1. Mo3Ga [Cmmm]: DFT-PBE mean atomic volume 15.6 Å3/atom [experiment: Mo3Ga (Pm-3n): volume 15.05 Å³/atom (2 K, diffraction)]
2. CsTlHBr [P4mm]: DFT-PBE mean atomic volume 38.9 Å3/atom
3. CoNi3Si8 [C2/m], under biaxial strain of +1% in the (100) plane: CHGNet 0.3.0 (machine-learned potential) mean atomic volume 13.1 Å3/atom
4. ScPb2TaO6 [C2/m]: DFT-PBEsol mean atomic volume 13.2 Å3/atom